{"formula": "velikite (Cu2HgSnS4)", "case": "uniaxial strain ∥ [110]: +2%, transverse dimensions constant", "xc": "GGA-PBEsol", "lowest optical phonon at the zone centre (negative if imaginary) [cm⁻¹]": 45.43}
{"formula": "SrCaZn2Te2O10", "sg": "C2", "xc": "r²SCAN", "energy of formation [eV per atom]": -1.90}
{"formula": "PbHfO3", "sg": "R3m", "case": "ε_biax = -2.25% in the (0001) plane", "xc": "HSE", "theoretical smallest direct gap [eV]": 4.125, "energy relative to the unstrained cell [meV/atom]": 14.64, "mean in-plane stress, positive in tension [GPa]": -7.195, "lab value": "unstrained PbHfO3 (perovskite, Pbam): band gap = 3.4 eV (optical measurement)"}
{"formula": "PbGeSi2O8", "sg": "Immm", "xc": "HSE", "theoretical band gap [eV]": 3.39}